Calculated properties

[HSE06+D3] triclinic K2 Mo2 O7 [P-1, #2]: calculated band gap Eg = 5.01 eV
[PBE0] β-GaS [P63/mmc]: calculated direct band gap = 3.81 eV; vs experiment: smallest direct gap 2.92 eV (modulated reflectance at room temperature)
[optB86b-vdW] Sc5Sn3 [P63/mcm]: mean atomic volume = 23.0 Å3/atom; vs experiment: volume 22.85 Å³/atom (diffraction)
[HISS] hexagonal Mo3 O8 Zn2 [P6_3mc, #186], on the r2SCAN+U structure: calculated band gap Eg = 3.50 eV; vs experiment: band gap 1.75 eV (polar hexagonal A2Mo3O8 (kamiokite type), single crystal, optical transmittance)